First-principles data

Within PET-MAD-S 1.6 (machine-learned potential), Mg₄Cl₅F₃ (P-43m) (remark: without LO-TO splitting) is found to have a maximum zone-center phonon frequency (no LO-TO splitting) of 362 cm⁻¹.
Within HSE03, a two-dimensional (2D) nanosheet of SnGeSb₄Te₈ (uniaxial strain of -1% parallel to the shortest primitive vector) is found to have an E_vac − E_VBM of 4.89 eV.
Within DFT (PBEsol), Hf₂N₂O (P2₁/m) is found to have a formation enthalpy of -2.31 eV/atom.
Ga₂AlN₃ (Imm2) was studied in DFT (PBE), where its computed lowest direct bandgap equals 2.273 eV. When Ga2AlN3 (alloy, P63mc) is measured, the band gap is 4.09 eV (film, photoluminescence peak).